crystal, space group, case, functional, result, experiment
scandium indium gallium sulfide (ScInGa2S6), "R3, No. 146", -, SevenNet-0 (machine-learned potential), volume 20.3 Å³ per atom, -
YAlN2, P3m1, -1.6% biaxial strain in the (0001) plane, PBE, hole mass (harmonic mean over directions) 1.313 m_e, -
Sn4SSe3, "Pm, No. 6", under uniaxial strain of -1% in the [001] direction, HSEsol, calculated smallest direct gap 1.202 eV, "unstrained Sn4SSe3 (alloy, Pnma): band gap = 0.94 eV (300 K)"
Hg6PAs3, "R-3m, No. 166", -, PBEsol, density of states at the Fermi level 0.474 states/eV per atom, -